r2SCAN+rVV10 gives AgErP<sub>2</sub>Se<sub>6</sub> (P-31c) (remark: 4f levels left out) a slope of E<sub>g</sub> versus pressure of -71.9 meV/GPa, a computed band-gap deformation potential dE_g/d ln V of 1.70 eV, a computed direct-gap volume deformation potential a<sub>V</sub> of 1.14 eV and a bulk modulus of elasticity of 23.7 GPa.
DFT (r2SCAN) gives PtCaF<sub>5</sub> (C2/c) a slope of E<sub>g</sub> versus pressure of -20.6 meV/GPa, a computed band-gap deformation potential dE_g/d ln V of 1.53 eV, a computed direct-gap volume deformation potential a<sub>V</sub> of 1.04 eV, a d ln μ/d ln V of the magnetic moment μ of 0.60 and a bulk modulus of elasticity of 74.0 GPa.
DFT (r2SCAN) predicts that hexagonal Gd<sub>2</sub>O<sub>3</sub> (P-3m1) has a slope of E<sub>g</sub> versus pressure of 11.9 meV/GPa, a computed band-gap deformation potential dE_g/d ln V of -1.67 eV, a d ln μ/d ln V of the magnetic moment μ of 0.02 and a bulk modulus of elasticity of 140 GPa. Experimentally, Gd2O3 (C-type cubic, Ia-3) has a bulk modulus of 188 GPa (B0' fixed at 4).
r2SCAN+U+rVV10 gives Rb3VCl6 (C2/c) a slope of E<sub>g</sub> versus pressure of -43.6 meV/GPa, a computed band-gap deformation potential dE_g/d ln V of 0.94 eV, a computed direct-gap volume deformation potential a<sub>V</sub> of 0.94 eV, a d ln μ/d ln V of the magnetic moment μ of 0.03 and a bulk modulus of elasticity of 21.5 GPa.
r2SCAN+rVV10 gives vacancy-ordered double perovskite Rb2TeBr6 (Fm-3m) a slope of E<sub>g</sub> versus pressure of -133 meV/GPa, a computed band-gap deformation potential dE_g/d ln V of 2.23 eV, a computed direct-gap volume deformation potential a<sub>V</sub> of 1.22 eV and a bulk modulus of elasticity of 16.8 GPa. Experimentally, it has a bulk modulus of 15.25 GPa (powder, synchrotron X-ray diffraction to 6.8 GPa).
r2SCAN+U predicts that Cu<sub>2</sub>Fe<sub>3</sub>NbP<sub>6</sub>O<sub>24</sub> (P1) has a slope of E<sub>g</sub> versus pressure of 13.9 meV/GPa, a computed band-gap deformation potential dE_g/d ln V of -1.65 eV, a d ln μ/d ln V of the magnetic moment μ of 0.01 and a bulk modulus of elasticity of 119 GPa.
r2SCAN+rVV10 gives C<sub>18</sub>H<sub>20</sub>N<sub>6</sub>O<sub>10</sub> (C2) a slope of E<sub>g</sub> versus pressure of -70.3 meV/GPa, a computed band-gap deformation potential dE_g/d ln V of 1.13 eV, a computed direct-gap volume deformation potential a<sub>V</sub> of 1.26 eV and a bulk modulus of elasticity of 16.1 GPa.
DFT (r2SCAN) predicts that AgPS<sub>2</sub> (C2/c) has a slope of E<sub>g</sub> versus pressure of -124 meV/GPa, a computed band-gap deformation potential dE_g/d ln V of 2.42 eV, a computed direct-gap volume deformation potential a<sub>V</sub> of 1.07 eV and a bulk modulus of elasticity of 19.4 GPa.
DFT (r2SCAN) gives Ba(NH2)2 (I41/amd) a slope of E<sub>g</sub> versus pressure of 58.6 meV/GPa, a computed band-gap deformation potential dE_g/d ln V of -1.10 eV and a bulk modulus of elasticity of 18.8 GPa.
r2SCAN+rVV10 predicts that BaTl<sub>2</sub>O<sub>2</sub> (R-3m) has a slope of E<sub>g</sub> versus pressure of -5.1 meV/GPa, a computed band-gap deformation potential dE_g/d ln V of 0.18 eV, a computed direct-gap volume deformation potential a<sub>V</sub> of -0.44 eV and a bulk modulus of elasticity of 35.8 GPa.
r2SCAN+rVV10 gives C14H12Co3N2O12 (P-1) a slope of E<sub>g</sub> versus pressure of -61.3 meV/GPa, a computed band-gap deformation potential dE_g/d ln V of 2.33 eV, a computed direct-gap volume deformation potential a<sub>V</sub> of 1.46 eV, a d ln μ/d ln V of the magnetic moment μ of 0.04 and a bulk modulus of elasticity of 37.9 GPa.
DFT (r2SCAN) gives SrZnAs2O7 (P21/c) a slope of E<sub>g</sub> versus pressure of 23.2 meV/GPa, a computed band-gap deformation potential dE_g/d ln V of -1.41 eV, a computed direct-gap volume deformation potential a<sub>V</sub> of -1.41 eV and a bulk modulus of elasticity of 61.0 GPa.
DFT (r2SCAN) predicts that Cs<sub>2</sub>LiYB<sub>6</sub>H<sub>24</sub> (Fm-3) has a slope of E<sub>g</sub> versus pressure of -46.0 meV/GPa, a computed band-gap deformation potential dE_g/d ln V of 0.91 eV, a computed direct-gap volume deformation potential a<sub>V</sub> of 0.91 eV and a bulk modulus of elasticity of 19.8 GPa.
DFT (r2SCAN) gives Rb<sub>2</sub>PdN<sub>2</sub>O<sub>4</sub>Cl<sub>2</sub> (Cmce) a slope of E<sub>g</sub> versus pressure of -163 meV/GPa, a computed band-gap deformation potential dE_g/d ln V of 2.50 eV and a bulk modulus of elasticity of 15.3 GPa.
r2SCAN+U predicts that RbFeS<sub>2</sub>O<sub>8</sub> (P-3) has a slope of E<sub>g</sub> versus pressure of 23.1 meV/GPa, a computed band-gap deformation potential dE_g/d ln V of -0.60 eV, a computed direct-gap volume deformation potential a<sub>V</sub> of -0.60 eV, a d ln μ/d ln V of the magnetic moment μ of 0.00 and a bulk modulus of elasticity of 26.1 GPa.
r2SCAN+rVV10 predicts that C<sub>21</sub>H<sub>19</sub>P (P1) has a slope of E<sub>g</sub> versus pressure of -117 meV/GPa, a computed band-gap deformation potential dE_g/d ln V of 1.32 eV, a computed direct-gap volume deformation potential a<sub>V</sub> of 0.99 eV and a bulk modulus of elasticity of 11.3 GPa.
DFT (r2SCAN) predicts that Ni<sub>3</sub>GeSe<sub>2</sub>S<sub>2</sub> (C2) has a slope of E<sub>g</sub> versus pressure of -20.4 meV/GPa, a computed band-gap deformation potential dE_g/d ln V of 1.51 eV, a computed direct-gap volume deformation potential a<sub>V</sub> of 1.60 eV, a d ln μ/d ln V of the magnetic moment μ of 1.47 and a bulk modulus of elasticity of 74.3 GPa.
r2SCAN+rVV10 gives ThCu<sub>2</sub>Ba<sub>2</sub>Se<sub>5</sub> (C2/m) a slope of E<sub>g</sub> versus pressure of -61.3 meV/GPa, a computed band-gap deformation potential dE_g/d ln V of 3.03 eV, a computed direct-gap volume deformation potential a<sub>V</sub> of 2.49 eV and a bulk modulus of elasticity of 49.3 GPa.
DFT (r2SCAN) gives NbP<sub>2</sub>S<sub>8</sub> (P-4n2) a slope of E<sub>g</sub> versus pressure of -148 meV/GPa, a computed band-gap deformation potential dE_g/d ln V of 1.67 eV, a computed direct-gap volume deformation potential a<sub>V</sub> of 1.70 eV and a bulk modulus of elasticity of 11.3 GPa.
DFT (r2SCAN) gives HfSr<sub>2</sub>O<sub>4</sub> (P4<sub>2</sub>/ncm) a slope of E<sub>g</sub> versus pressure of 10.8 meV/GPa, a computed band-gap deformation potential dE_g/d ln V of -1.39 eV, a computed direct-gap volume deformation potential a<sub>V</sub> of -1.05 eV and a bulk modulus of elasticity of 130 GPa.
DFT (r2SCAN) predicts that SrCa3IrO6 (C2) has a slope of E<sub>g</sub> versus pressure of -13.3 meV/GPa, a computed band-gap deformation potential dE_g/d ln V of 1.52 eV, a computed direct-gap volume deformation potential a<sub>V</sub> of 1.17 eV, a d ln μ/d ln V of the magnetic moment μ of 0.30 and a bulk modulus of elasticity of 115 GPa.
DFT (r2SCAN) gives ZnCuP<sub>4</sub>O<sub>12</sub> (C2/c) a slope of E<sub>g</sub> versus pressure of -8.9 meV/GPa, a computed band-gap deformation potential dE_g/d ln V of 0.56 eV, a computed direct-gap volume deformation potential a<sub>V</sub> of 0.56 eV, a d ln μ/d ln V of the magnetic moment μ of -0.11 and a bulk modulus of elasticity of 63.0 GPa.
DFT (r2SCAN) predicts that GaCu<sub>3</sub>BaS<sub>4</sub> (P3<sub>2</sub>21) has a slope of E<sub>g</sub> versus pressure of 50.4 meV/GPa, a computed band-gap deformation potential dE_g/d ln V of -3.60 eV, a computed direct-gap volume deformation potential a<sub>V</sub> of -3.60 eV and a bulk modulus of elasticity of 71.4 GPa.
DFT (r2SCAN) gives PdTiO4 (I41md) a slope of E<sub>g</sub> versus pressure of 10.5 meV/GPa, a computed band-gap deformation potential dE_g/d ln V of -2.39 eV, a computed direct-gap volume deformation potential a<sub>V</sub> of -2.35 eV and a bulk modulus of elasticity of 227 GPa.
r2SCAN+rVV10 predicts that Y2BiGaS6 (P21/m) has a slope of E<sub>g</sub> versus pressure of 1.8 meV/GPa, a computed band-gap deformation potential dE_g/d ln V of -0.06 eV, a computed direct-gap volume deformation potential a<sub>V</sub> of -0.80 eV and a bulk modulus of elasticity of 35.4 GPa.
DFT (r2SCAN) predicts that BaMgB2O5 (P21/c) has a slope of E<sub>g</sub> versus pressure of 91.2 meV/GPa, a computed band-gap deformation potential dE_g/d ln V of -6.04 eV, a computed direct-gap volume deformation potential a<sub>V</sub> of -5.94 eV and a bulk modulus of elasticity of 66.2 GPa.
r2SCAN+U predicts that Cr<sub>3</sub>FeMn<sub>2</sub>O<sub>8</sub> (R-3m) has a slope of E<sub>g</sub> versus pressure of -12.9 meV/GPa, a computed band-gap deformation potential dE_g/d ln V of 2.37 eV, a computed direct-gap volume deformation potential a<sub>V</sub> of 2.37 eV, a d ln μ/d ln V of the magnetic moment μ of 0.19 and a bulk modulus of elasticity of 183 GPa.
DFT (r2SCAN) predicts that PtLi<sub>8</sub>O<sub>6</sub> (R-3) has a slope of E<sub>g</sub> versus pressure of 24.8 meV/GPa, a computed band-gap deformation potential dE_g/d ln V of -2.67 eV, a computed direct-gap volume deformation potential a<sub>V</sub> of -2.67 eV and a bulk modulus of elasticity of 108 GPa.
r2SCAN+rVV10 predicts that InBa<sub>2</sub>AsO (P2<sub>1</sub>/m) has a slope of E<sub>g</sub> versus pressure of -7.8 meV/GPa, a computed band-gap deformation potential dE_g/d ln V of 0.35 eV, a computed direct-gap volume deformation potential a<sub>V</sub> of 0.44 eV and a bulk modulus of elasticity of 44.5 GPa.
r2SCAN+rVV10 predicts that CaLa2Se4 (I-42d) has a slope of E<sub>g</sub> versus pressure of -43.4 meV/GPa, a computed band-gap deformation potential dE_g/d ln V of 2.69 eV, a computed direct-gap volume deformation potential a<sub>V</sub> of 1.51 eV and a bulk modulus of elasticity of 61.9 GPa.
r2SCAN+rVV10 gives ordered Hg<sub>0.5</sub>Cd<sub>0.5</sub>S (P2<sub>1</sub>/m) a slope of E<sub>g</sub> versus pressure of 27.1 meV/GPa, a computed band-gap deformation potential dE_g/d ln V of -0.43 eV, a computed direct-gap volume deformation potential a<sub>V</sub> of -0.43 eV and a bulk modulus of elasticity of 15.7 GPa.
DFT (r2SCAN) predicts that WCuBa<sub>2</sub>O<sub>6</sub> (I4/mmm) has a slope of E<sub>g</sub> versus pressure of -30.9 meV/GPa, a computed band-gap deformation potential dE_g/d ln V of 3.69 eV, a computed direct-gap volume deformation potential a<sub>V</sub> of 3.01 eV, a d ln μ/d ln V of the magnetic moment μ of 0.02 and a bulk modulus of elasticity of 119 GPa.